- CsFeAlH6 in #149: r²SCAN shifted to the HSE06 gap direct absorption onset at α = 1 μm⁻¹ 3.24 eV, calculated E_onset − Eg 0.27 eV, direct absorption onset at α = 10 μm⁻¹ 3.66 eV, direct absorption coefficient at 589 nm 0.00 per μm, maximum theoretical PV efficiency for a 0.5-micrometer-thick absorber (direct absorption only) 2.4 %
- C16H18O2S in #4: r²SCAN+rVV10 E_form -0.1 eV per atom
- K2Ce(PO4)2 in #14: r2SCAN ⟨q_Bader⟩(K) 0.88 e, ⟨q_Bader⟩(Ce) 2.52 e, ⟨q_Bader⟩(P) 3.86 e, ⟨q_Bader⟩(O) -1.50 e
- Co2As in #225: r2SCAN ⟨q_Bader⟩(Co) 0.15 e, ⟨q_Bader⟩(As) -0.29 e
- LiMnP in #129: r2SCAN shortest Mn–P bond length 2.42 Å, shortest Li–P bond length 2.56 Å
- SrCu2Ga2Al in #63: r2SCAN mean atomic volume 18 Å3/atom
- Cr8P5 in #38: r2SCAN (remark: metallic, and in good metals electrons carry most of the heat) bulk-to-shear modulus ratio 1.27, longitudinal speed of sound 5.76 km/s, S-wave velocity VS 3.57 km/s, average speed of sound 3.93 km/s, characteristic Debye temperature Θ 490 K, minimum phonon thermal conductivity 1.3 W/m·K
- CaV2O5 in #63: r²SCAN+U E(VB) − E(VB−1) in the spin channel of the valence-band maximum 0.00 eV
- Rb2PbU3O12 in #166: r2SCAN Rb 4p electron count per atom (filled states) 6.0, centre of gravity of the occupied Rb 4p states with respect to the top of the valence band -9.70 eV, Pb 6s electron count per atom (filled states) 1.0, centre of gravity of the occupied Pb 6s states with respect to the top of the valence band -6.97 eV, Pb 6p electron count per atom (filled states) 0.8, centre of gravity of the occupied Pb 6p states with respect to the top of the valence band -3.55 eV
- LiMgBeH5 in #15: r2SCAN absolute value of the nuclear quadrupole coupling constant of magnesium 10.0 MHz, highest pure quadrupole resonance frequency of magnesium 2.97 MHz, Vzz(Be) 0.074 ×10²¹ V/m², Be-site field-gradient asymmetry parameter 0.74, absolute value of the nuclear quadrupole coupling constant of beryllium 0.094 MHz, highest pure quadrupole resonance frequency of beryllium 0.051 MHz
- Ra2Te3 in P-1: r²SCAN+rVV10 Te 5s electron count per atom (filled states) 1.9, centre of gravity of the occupied Te 5s states with respect to the top of the valence band -10.14 eV, Te 5p electron count per atom (filled states) 5.0, centre of gravity of the occupied Te 5p states with respect to the top of the valence band -1.69 eV
- Nb4InC2O in #187: r2SCAN E_form -0.9 eV per atom
- brucite Mg(OH)2 in P-3m1: r²SCAN+rVV10 bulk-to-shear modulus ratio 1.33, longitudinal speed of sound 7.02 km/s, S-wave velocity VS 4.30 km/s, average speed of sound 4.75 km/s, characteristic Debye temperature Θ 711 K, minimum phonon thermal conductivity 2.2 W/m·K [measured: longitudinal speed of sound = 6.054 km/s (Brillouin elastic constants), transverse speed of sound = 3.749 km/s (Brillouin elastic constants)]
- Na2ZnGeO4 in #7: r2SCAN Vzz(Zn) 0.97 ×10²¹ V/m², Zn-site field-gradient asymmetry parameter 0.66, absolute value of the nuclear quadrupole coupling constant of zinc 2.87 MHz, highest pure quadrupole resonance frequency of zinc 0.803 MHz, Vzz(Ge) -0.76 ×10²¹ V/m², Ge-site field-gradient asymmetry parameter 0.38
- RbEuI3 in #63: r²SCAN+rVV10 CBM effective mass 0.62 mₑ
- Na2S·5H2O in Cmcm: r²SCAN+rVV10 DOS effective mass m*_DOS (holes) 10 mₑ, effective valence band density of states (300 K) 8.4e+20 per cm³, energy offset between the first and second valence bands 0.00 eV
- CaYMg6 in #38: r2SCAN real part of the relative permittivity at 633 nm -15, optical dielectric constant (imaginary part, 633 nm) 12
- Mg13Ir in #12: r2SCAN shear modulus of elasticity 31.1 GPa, tensile modulus 76.9 GPa, Poisson ratio 0.24, volumetric mass density 2.87 g/cc, incompressibility K 48.5 GPa, universal anisotropy factor AU 0.37
- CaYPd2P2 in P-3m1: r2SCAN bare conduction-electron plasma energy Ep 4.04 eV, smallest principal Drude plasma energy ħω_p 0.65 eV, energy of the lowest plasmon mode 16.35 eV, solar absorptance of an opaque sample 51 %, luminous transmittance of a 10 nm thick film 38 %, spectral width of the indefinite-permittivity range 0.89 eV
- C14H20N2O3 in C2: r²SCAN+rVV10 ⟨q_Bader⟩(C) 0.23 e, ⟨q_Bader⟩(H) 0.11 e, ⟨q_Bader⟩(O) -1.10 e, ⟨q_Bader⟩(N) -1.06 e
- Ba4CoTa10O30 in #44: r²SCAN+U n-type DOS effective mass 1.7 mₑ, effective density of states for electrons at T = 300 K 5.6e+19 per cm³, spacing of the two lowest conduction bands in the spin channel of the CBM 0.28 eV, separation between Ec↑ and Ec↓ 0.00 eV, effective mass (holes) 2.5 mₑ, DOS effective mass m*_DOS (holes) 1.7 mₑ
- BaUS3 in #74: HSE06 calculated smallest valence-to-conduction band separation at the same k-point 2.11 eV
- CsMnCl3·2H2O in #54: r²SCAN+U absolute value of the nuclear quadrupole coupling constant of manganese 13.1 MHz, highest pure quadrupole resonance frequency of manganese 3.88 MHz, Vzz(O) -14.0 ×10²¹ V/m², O-site field-gradient asymmetry parameter 0.73, absolute value of the nuclear quadrupole coupling constant of oxygen 8.69 MHz, highest pure quadrupole resonance frequency of oxygen 2.40 MHz
- ZnAlBS4 in #82: r2SCAN shortest B–S bond length 1.93 Å, shortest Al–S bond length 2.27 Å, shortest Zn–S bond length 2.33 Å